Computed values

LiCuS [P6$_{3}$/mmc], +1% biaxial strain in the (0001) plane by DFT-r2SCAN (remark: without LO-TO splitting) -> top zone-centre optical mode 359 1/cm
ordered Cd$_{0.5}$Hg$_{0.5}$S$_{0.5}$Se$_{0.5}$ [R3m], -1% uniaxial strain along [0001] by MACE-MPA-0 (machine-learned potential) (remark: without LO-TO splitting) -> top zone-centre optical mode 240 1/cm
TiN, +1.5% biaxial strain in the (001) plane, other dimensions held by PET-OMat-S (machine-learned potential) (remark: without LO-TO splitting) -> top zone-centre optical mode 481 1/cm
Cs2SnBr6 [Fm-3m] by DFT (LDA) (remark: without LO-TO splitting) -> top zone-centre optical mode 216 1/cm [measured: highest zone-centre phonon = 222 cm⁻¹ (298 K, nu3 (t1u) mode)]
ordered KI$_{0.5}$Br$_{0.5}$ [P4/mmm] by SevenNet-0 (machine-learned potential) (remark: without LO-TO splitting) -> top zone-centre optical mode 125 1/cm
Sn$_{3}$P$_{4}$ [P6$_{3}$/m] by DFT-PBEsol (remark: without LO-TO splitting) -> top zone-centre optical mode 373 1/cm
WC-type MoP, -1.5% biaxial strain in the (0001) plane by CHGNet 0.3.0 (machine-learned potential) (remark: without LO-TO splitting) -> top zone-centre optical mode 259 1/cm [measured: unstrained MoP (P-6m2): highest zone-centre phonon = 409 cm⁻¹ (single crystal, Raman at room temperature)]
TiIrCoAl [Pmmm] by PET-OMat-S (machine-learned potential) (remark: without LO-TO splitting) -> top zone-centre optical mode 360 1/cm
TaSi5C6 [P3m1] by PET-OMat-S (machine-learned potential) (remark: without LO-TO splitting) -> top zone-centre optical mode 868 1/cm
BaAl$_{2}$ [P4/nmm] by PET-OMAD-S (machine-learned potential) (remark: without LO-TO splitting) -> top zone-centre optical mode 280 1/cm
Co$_{2}$PtCu$_{4}$ [R3m] by EAM (force field) (remark: without LO-TO splitting) -> top zone-centre optical mode 282 1/cm
TiAsCl [P3m1], +1% biaxial strain in the (0001) plane, other dimensions held by DFT (LDA) (remark: without LO-TO splitting) -> top zone-centre optical mode 326 1/cm
ordered Sn$_{0.125}$Si$_{0.375}$Ge$_{0.5}$ [Pmm2], -1% biaxial strain in the (001) plane by DFT-PBE (remark: without LO-TO splitting) -> top zone-centre optical mode 397 1/cm
MgO [Fm-3m], +1% biaxial strain in the (001) plane by DFT-PBE (remark: without LO-TO splitting) -> top zone-centre optical mode 389 1/cm [measured: unstrained MgO (rocksalt, Fm-3m): highest zone-centre phonon = 396 cm⁻¹ (single crystal, 300 K, infrared spectroscopic ellipsometry)]
AgAuTe [Cmcm] by optB88-vdW (remark: doubtful: it relaxed to a cell whose proportions differ from the given one's by over 8%; without LO-TO splitting) -> top zone-centre optical mode 174 1/cm
tetragonal SrTiO3 [I4/mcm], +1.5% biaxial strain in the (001) plane by PET-OMat-S (machine-learned potential) (remark: without LO-TO splitting) -> top zone-centre optical mode 782 1/cm [measured: unstrained SrTiO3 (cubic perovskite, Pm-3m): highest zone-centre phonon = 544 cm⁻¹ (single crystal, 300 K, infrared ellipsometry)]